{"formula": "AcIr3Ga2", "sg": "P6/mmm, no. 191", "xc": "DFT-r2SCAN", "density [g/cm³]": 14.38, "energy above competing phases [meV/atom]": -63, "cohesive energy [eV/atom]": 5.83, "states at Fermi level [per eV per atom]": 0.52}
{"formula": "Ti3VC2", "sg": "Imma", "xc": "DFT-r2SCAN", "largest atomic moment [μB]": 0.47, "magnetisation [T]": 0.00, "size of the spin polarisation at Fermi level [%]": 0.00, "lead of parallel spins over the best other order [meV per magnetic atom]": -7}
{"formula": "Ca3Al2O6", "sg": "R-3m", "xc": "r2SCAN+rVV10", "volume [Å³ per atom]": 13.6, "measured": "Ca3Al2O6 (Pm-3m): volume 13.43 Å³/atom (diffraction)"}
{"formula": "TbMgGa3", "sg": "I-4m2", "case": "(116) surface", "xc": "DFT-r2SCAN", "surface energy [J/m²]": 0.89}
{"formula": "Y5MgAl3", "sg": "P6_3/mcm, no. 193", "xc": "DFT-r2SCAN", "magnetic moment [μB per atom]": 0.00}
{"formula": "ThIr", "sg": "Cmcm", "xc": "DFT-r2SCAN", "spin polarisation of the current, negative for the minority spin [%]": 0.00, "lowest plasma frequency of any direction [eV]": 4.96, "highest plasma frequency of any direction [eV]": 6.27, "resistivity times mean free path [10⁻¹⁶ Ω m²]": 11.3, "resistivity times mean free path, along the best axis [10⁻¹⁶ Ω m²]": 9.3, "resistivity times mean free path, along the worst axis [10⁻¹⁶ Ω m²]": 14.3}
{"formula": "(100)-oriented BiMn2O5 surface", "sg": "Pbam, no. 55", "case": "another cut", "xc": "DFT-r2SCAN", "surface energy [J/m²]": 0.82}
{"formula": "NbZnAl2", "sg": "P4/mmm", "case": "(111) surface", "xc": "DFT-r2SCAN", "work function [eV]": 4.58}
{"formula": "Ti3Ta2C4", "sg": "P-3m1, no. 164", "xc": "DFT-r2SCAN", "shear modulus [GPa]": 187, "Young's modulus [GPa]": 453}
{"formula": "Cd3TeO6", "sg": "P21/c", "xc": "r2SCAN+rVV10", "formation energy [eV per atom]": -1.37}
{"formula": "CdIn4Sb4Se", "sg": "R3m, no. 160", "xc": "HSE06+D3", "magnetic moment [μB per atom]": 0.00}
{"formula": "KGd(CO3)2", "sg": "Pmc2_1, no. 26", "xc": "DFT-r2SCAN", "formation energy [eV per atom]": -2.27}
{"formula": "(0001)-oriented rhombohedral SmOF surface", "xc": "DFT-r2SCAN", "surface energy [J/m²]": 0.52}
{"formula": "ordered Ga0.25Al0.75As", "sg": "P-43m, no. 215", "xc": "HSE06 with spin-orbit coupling where it matters, averaged at 300 K, over all directions", "mean hole mass in HSE06 [mₑ]": 0.52}
{"formula": "Zr2TaC2", "sg": "C2/c, no. 15", "xc": "DFT-r2SCAN", "density [g/cm³]": 8.71, "energy above competing phases [meV/atom]": 48, "cohesive energy [eV/atom]": 7.73, "states at Fermi level [per eV per atom]": 0.32}
{"formula": "AlSbO4", "sg": "C2/m, no. 12", "xc": "DFT-HSE06", "calculated least direct gap [eV]": 4.30, "calculated band gap with spin-orbit coupling [eV]": 4.20}
{"formula": "wurtzite-stannite Cu2CdSiS4", "xc": "DD-r2SCANH with spin-orbit coupling", "calculated band gap [eV]": 2.55, "measured": "band gap 2.45 eV (wurtz-stannite, 300 K, indirect)"}
{"formula": "(110)-oriented Sc5Ir4Ge10 surface", "sg": "P4/mbm, no. 127", "xc": "BEEF-vdW, on RPBE's structures", "adsorption energy of H by BEEF-vdW [eV]": -0.48, "adsorption energy of CO by BEEF-vdW [eV]": -1.40, "adsorption energy of H less that of CO by BEEF-vdW [eV]": 0.92}
{"formula": "Cu2CdGeTe3Se", "sg": "Cm, no. 8", "xc": "DFT-HSE06", "calculated least direct gap [eV]": 0.67}
{"formula": "Tb2MgPd2", "sg": "P4/mbm, no. 127", "xc": "DFT-r2SCAN", "formation energy [eV per atom]": -0.80}
{"formula": "rock-salt AlN", "case": "Hg_Al defect", "xc": "the study of a defect (r2SCAN, against HSE06's band edges, with one trapped carrier's self-interaction removed)", "defect's formation energy in mid-gap, under the growth that favours it [eV]": 7.09}
{"formula": "RhPd2", "sg": "I4/mmm, no. 139", "xc": "DFT-r2SCAN", "volume [Å³ per atom]": 14.7}
{"formula": "Na2ZnSiS4", "sg": "I-4, no. 82", "xc": "DFT-HSE06", "calculated band gap [eV]": 4.36}
{"formula": "TiWNi6", "sg": "Pmm2", "case": "(001) surface", "xc": "DFT-r2SCAN", "remark": "on the first side of (001), O next to Ni and Ti, H to Ni", "energy of H2O's fragments side by side in r2SCAN [eV]": -1.86}